Calculated properties

rock-salt NaF [Fm-3m] by MS2 -> elastic stiffness constant C33 110 GPa, elastic stiffness constant C44 28.1 GPa, elastic stiffness constant C66 28.1 GPa; vs experiment: C44 28.1 GPa (cubic, single crystal, 298 K)
double perovskite cesium sodium iron chloride by LAK -> mean atomic volume 28 Å^3/atom; vs experiment: volume 27.64 Å³/atom (300 K, diffraction)
BN [F-43m] by vdW-DF2 (remark: without LO-TO splitting) -> highest optical phonon frequency at Γ 978 cm⁻¹; vs experiment: highest zone-centre phonon 1056 cm⁻¹ (zinc blende (cubic), Raman scattering)
ErPt2 [Fd-3m] by PBEsol -> mean atomic volume 18 Å^3/atom; vs experiment: volume 18.11 Å³/atom (diffraction)
KAg11V4O16 [Pbca] by PBE -> formation energy from the elements -1.2 eV/atom
cubic boron monoarsenide [F4̄3m, cubic] by r2SCAN+rVV10 -> E_coh 4.80 eV/atom
orthorhombic calcium zirconium oxide [Pnma, orthorhombic] by vdW-DF2 -> elastic stiffness constant C33 245 GPa, elastic stiffness constant C44 77.6 GPa, elastic stiffness constant C66 85.7 GPa
V2CAs [P63/mmc] by vdW-DF2 -> formation energy from the elements -0.3 eV/atom
Cd₁₂Ge₁₇B₈O₅₈ [P4̄, tetragonal] by PBEsol -> mean atomic volume 11 Å^3/atom; vs experiment: volume 11.02 Å³/atom (293 K, diffraction)
YNiC₂ [Amm2, orthorhombic] by vdW-DF2 -> formation energy from the elements -0.3 eV/atom
Laves phase CsBi₂ [Fd3̄m, cubic] by SCAN -> formation energy from the elements -0.4 eV/atom
Pb₄V₂O₄(Se₂O₅)(SeO₃)₄ [Fdd2, orthorhombic] by revTPSS -> formation energy from the elements -1.2 eV/atom